According to AM05, the (10-10) facet of FeMnTe2 (P-3m1) (14.1 Å film) has a magnetic moment of 1.26 μB/atom. At the DFT (r2SCAN) level, a neutral Ga vacancy (site 3 of 5) in Ga5Al3As8 (P3m1) (48-atom cell, from the pure elements) (remark: doubtful: it includes the strain energy of another functional's geometry) shows a defect formation energy of 4.18 eV. According to PET-OMat-S (machine-learned potential), the point defect Nb_Ta in body-centered cubic Ta (1 in 32) has a substitution energy E_sub of 0.00 eV. At the DFT-PBE level, the (100) facet of CHf4N (Cmmm) (3.8 Å film) shows a ⟨d_NN⟩ of 2.204 Å, an extent of the slab's atomic coordinates along the surface normal of 2.816 Å and a shortest interatomic distance d_min of 2.171 Å. According to MACE-MPA-0 (machine-learned potential), O substituting for N in Cu2NF (P-4m2) (1 in 8) has a substitution energy E_sub of -2.63 eV. According to r²SCAN+D3(BJ), a 2D sheet of alpha-O2Pt (P-3m1) (4 layers) has an IP of 7.25 eV. Experiment gives TaC (phase not stated) a mean surface energy of 1.29 J/m² (1373 K). According to revPBE, the (110) surface of TaC (F-43m) (6.8 Å film) (remark: doubtful: it includes the strain energy of another functional's geometry) has a surface formation energy of 2.02 J/m². When BiFeO3 (R3c) is measured, a = 5.564, c = 13.835 Å (296 K, diffraction). At the DFT-PBE level, rhombohedral BiFeO3 (R3c) shows a unit-cell parameter a of 5.629 Å and a length of lattice vector c of 14.03 Å. At the DFT-PBEsol level, the point defect Y_I^× in a sheet of CIY (24-atom cell) (remark: doubtful) shows a work function Φ of 4.47 eV. According to DFT (r2SCAN), Sb substituting for Ta in TaWO4 (P-6m2) (1 in 4) (remark: doubtful: it includes the strain energy of another functional's geometry) has a substitution energy E_sub of 6.80 eV. At the DFT-PBEsol level, a 2D sheet of MoS4Ti (Pm) (2 layers) shows a calculated bandgap energy of 0.00 eV. According to DFT (LDA), the point defect P_C (site 4 of 4) in ordered Si3.5Ge1.5C2 (R3m) (8.33% P) has an average DOS within approximately ±0.4 eV of the Fermi level of 0.206 states/eV per atom. According to DFT (LDA), Cu2MnS4Si (Pmn21) (remark: doubtful: it includes the strain energy of another functional's geometry) has a ΔE_f of -0.57 eV atom⁻¹. At the r²SCAN+rVV10 level, the (11-20) facet of HfS6Zr2 (P-3m1) (9.4 Å film) shows a calculated bandgap energy of 0.51 eV. According to DFT-PBE, the point defect H_i^× in Ge2Si3Sn (P3m1) (24-atom cell) (remark: doubtful) has a M_tot per cell of 0.221 μB and a largest atomic spin magnetic moment of 0.048 μB. According to DFT (LDA), MoSTe (P-3m1) has a ΔE_f of -0.65 eV atom⁻¹.